Crystal  Symmetry  System  Method  Result  experimental value
MgCd2Zn3Te6  No. 8  under biaxial strain of -2.25% in the (010) plane  evGW0@r²SCAN  calculated band gap 2.16 eV  -
Al7N2P5  I-4m2  on the lattice of Ga7N2P5  LAK  hole mass (harmonic mean over directions) 0.427 m_e  -
Ti2BiAs  No. 166  -  RPA@r²SCAN  formation energy -0.56 eV/atom  -
Ba4Hf3S10  No. 139  applied [100]–[001] shear of +3.6%  GGA-PBEsol  energy relative to the unstrained cell 2.609 meV/atom; shear stress 0.916 GPa  -
TaS2  No. 166  -  DFT-LDA  density of states within about 0.2 eV of the Fermi level 0.538 states/eV per atom  -
Ca3HgO  No. 221  -  optB86b-vdW  density of states within about 0.2 eV of the Fermi level 0.629 states/eV per atom; elastic constant C44 43.62 GPa  -
HfZrVN2  No. 8  same cell size and shape as HfZrTiN2  SOGGA  density of states within about 0.2 eV of the Fermi level 0.415 states/eV per atom  -
Ti6C2O  No. 136  -  GGA-PBEsol  bulk modulus 198 GPa  -
Co4N  No. 221  under uniaxial strain of +2% in the [001] direction, other dimensions fixed  SCAN  net magnetic moment 1.33 μB/atom  -
Ga6As5Sb  No. 156  -  DFT-LDA  volume 23.2 Å³/atom  -
BiTaO4  No. 36  -  GGA-PBEsol  volume 13.8 Å³/atom  BiTaO4 (Pnna): volume = 13.72 Å³/atom (diffraction)
Ba2Nb5O9  No. 123  under biaxial strain of +3% in the (001) plane  PBEsol+DMFT  calculated band gap 0.00 eV  -
Bi2O2S  No. 58  under biaxial strain of +1.5% in the (100) plane  rMGGAC  calculated band gap 1.45 eV  -
Ta4VW5  No. 123  -  PET-OMat-S (machine-learned potential)  lowest optical phonon at the zone centre (negative if imaginary) 36.06 cm⁻¹  -
MnFe2Pb3  No. 65  -  PET-OMat-S (machine-learned potential)  formation energy 0.54 eV/atom  -
V2CS  No. 194  -  r²SCAN  bulk modulus 204 GPa  -
GaAlBSb3  No. 8  -  GGA-PBEsol  shear modulus (Hill average) 39.26 GPa; Young's modulus (Hill average) 97.92 GPa; Poisson's ratio (Hill average) 0.247; Vickers hardness (empirical estimate) 5.929 GPa; longitudinal speed of sound in a polycrystal 4.702 km/s; transverse speed of sound in a polycrystal 2.726 km/s  -
RbMg4PAs2  P4/mmm  -  DFT-LDA  calculated band gap 1.09 eV  -
Ru2PdNi3GeSi2  No. 40  P = 1.5 GPa  r²SCAN  volume 12.3 Å³/atom  -
ordered Ga0.625Al0.375Se0.625S0.375  No. 156  P = 4.5 GPa  DFT-LDA  hole mass (harmonic mean over directions) 0.340 m_e  -
Sc6Mn3AlGa2C3  No. 12  uniaxially strained by -2.4% along [100]  r²SCAN  lattice constant a 9.538 Å; lattice constant b 6.479 Å; lattice constant c 7.404 Å; density 4.698 g/cm³; mean distance to the nearest neighbour 2.213 Å; shortest distance from C to its first shell of neighbours 1.830 Å  -
Nb2PdSe4  C2/m  -  r²SCAN  density of states within about 0.2 eV of the Fermi level 0.522 states/eV per atom  -
Ag2SnP2  No. 164  -  HSE  calculated band gap 0.00 eV  -
CaCdC2O6  No. 148  -  HSE06+BSE  binding energy of the lowest direct exciton 1.815 eV; energy of the lowest bright exciton 5.649 eV; onset of strong absorption (10 per μm) 5.515 eV; reflectance at 589 nm 7.982 %; refractive index at 589 nm 1.788  -